Simulation summary

HSE06+BSE run on β-Mg₂SiO₄, +3.6% isotropic strain within the (001) plane finished: refractive index at 589 nm with excitons = 1.751; vs expt.: unstrained Mg2SiO4 (β, Imma): refractive index 1.702 (polycrystal, at 589 nm, mean index, very fine-grained pseudo-isotropic sample)
PBEsol run on Pb₃HgSSe₃ (space group Cm, monoclinic) finished: shear modulus (Hill average) = 17.04 GPa, Young's modulus (Hill average) = 43.83 GPa, Poisson's ratio (Hill average) = 0.286, longitudinal speed of sound in a polycrystal = 2.639 km/s, transverse speed of sound in a polycrystal = 1.444 km/s
PBEsol run on Cu₂MnSiSSe₃ (space group Cm, monoclinic) (remark: without LO-TO splitting) finished: highest zone-center phonon frequency = 449 cm-1
SOGGA run on VMoMnGe (space group F4̄3m, cubic) (remark: not the ground state) finished: elastic Debye temperature = 399.6 K
r2SCAN+rVV10 run on Mo₆Ru₇ (space group R3̄m, rhombohedral) finished: calculated band gap = 0.00 eV
r2SCAN run on ordered Al₂Zr₀.₅Ti₀.₅O₅ (space group Amm2, orthorhombic) finished: formation energy = -3.38 eV/atom
DSH run on SrMgZnF6 (space group P312), +0.5% biaxial strain in the (0001) plane finished: calculated smallest direct gap = 11.93 eV
MACE-MPA-0 (machine-learned potential) run on YTaN₂O (space group P2₁/c, monoclinic) finished: lowest optical phonon at the zone centre (negative if imaginary) = 63.74 cm⁻¹
r2SCAN run on ordered PbZn₀.₅Hg₀.₅Te₂ (space group P2/m, monoclinic), pressurized to 3 GPa finished: lattice constant a = 7.479 Å, lattice constant b = 4.306 Å, lattice constant c = 7.515 Å, density = 8.661 g/cm³, mean distance to the nearest neighbour = 2.977 Å, shortest distance from Hg to its first shell of neighbours = 2.993 Å
r2SCAN run on Hf₂V₃Co (space group R3̄m, rhombohedral), pressurized to 10 GPa finished: lattice constant a = 4.998 Å, lattice constant c = 12.18 Å, density = 10.75 g/cm³, mean distance to the nearest neighbour = 2.630 Å, shortest distance from Hf to its first shell of neighbours = 2.910 Å, longest distance from Hf to its first shell of neighbours = 3.064 Å
r2SCAN+D3(BJ) run on Hf2STe3 (space group C2/m) finished: formation energy = -1.19 eV/atom
MS0 run on ScNi₂Zn (space group P4/mmm, tetragonal) finished: volume = 13.5 Å³/atom
rSCAN run on Ca₂AuO₂Cl (space group R3̄m, rhombohedral) finished: volume = 18.9 Å³/atom
SevenNet-0 (machine-learned potential) run on LaPd₂Ga (space group P6₃/mmc, hexagonal) finished: formation energy = -0.87 eV/atom
r2SCAN run on CaInAsSe (space group R3m, rhombohedral) finished: formation energy = -1.09 eV/atom
MACE-MPA-0 (machine-learned potential) run on NiAgCuAl (space group Pmmm, orthorhombic) (remark: without LO-TO splitting) finished: highest zone-center phonon frequency = 267 cm-1
LAK run on SrLa2SnO6 (space group R-3) finished: calculated smallest direct gap = 4.914 eV
PET-OMat-S (machine-learned potential) run on ordered Hf₁.₅Ti₀.₅Cu (space group Amm2, orthorhombic) finished: volume = 17.9 Å³/atom
PBEsol run on Cu₄AlGa₂BS₈ (space group C2, monoclinic), -0.5% isotropic strain within the (001) plane finished: energy relative to the unstrained cell = 0.509 meV/atom, mean in-plane stress, positive in tension = -0.884 GPa
rVV10 run on C10H6S2 (space group P-1), at 3 GPa finished: volume = 9.7 Å³/atom; vs expt.: C10H6S2 (P-1) at ambient pressure: volume 11.80 Å³/atom (298 K, diffraction)
RPA@PBEsol run on D03 Mn₃Ge (remark: doubtful: it includes the strain energy of another functional's geometry) finished: formation energy = -0.18 eV/atom
PBEsol run on SrCoAl₂ (space group P2₁/m, monoclinic) finished: bulk modulus = 58 GPa
PBEsol run on Cu₃Fe₂Co (space group Pm, monoclinic) finished: lattice constant a = 2.446 Å, lattice constant b = 4.121 Å, lattice constant c = 6.742 Å, density = 8.897 g/cm³, mean distance to the nearest neighbour = 2.437 Å, β of the conventional cell = 97.22 °
EV93 run on Fe₃PtPd₂Ni₂ (space group Amm2, orthorhombic) finished: net magnetic moment = 1.37 μB/atom
r2SCAN+D3(BJ) run on Bi₂Se₂Te (space group R3m, rhombohedral), +2% isotropic strain within the (0001) plane finished: energy relative to the unstrained cell = 5.994 meV/atom, mean in-plane stress, positive in tension = 1.540 GPa
PBEsol run on CaMgHg₂Zn₃S₇ (space group Cm, monoclinic), pressurized to 0.5 GPa finished: volume = 22.5 Å³/atom
PBEsol run on SrSn₂Te₃ (space group P3̄m1, trigonal) (remark: without LO-TO splitting) finished: highest zone-center phonon frequency = 141 cm-1
TM run on InHf₅N₄ (space group C2/m, monoclinic) finished: density of states within about 0.2 eV of the Fermi level = 0.579 states/eV per atom
r2SCAN-L run on PtSi (space group Pmmn, orthorhombic) finished: density of states within about 0.4 eV of the Fermi level = 0.265 states/eV per atom
mBEEF run on NiZnAs (space group F4̄3m, cubic) finished: calculated band gap = 0.00 eV
rSCAN run on K₂PtBr₆ (space group P4/mnc, tetragonal) finished: volume = 30.7 Å³/atom; vs expt.: K2PtBr6 (Fm-3m): volume 30.80 Å³/atom (diffraction)
mBJ run on xenotime-type ScPO₄, uniaxially strained by +2.4% along [100] finished: hole mass (harmonic mean over directions) = 3.106 m_e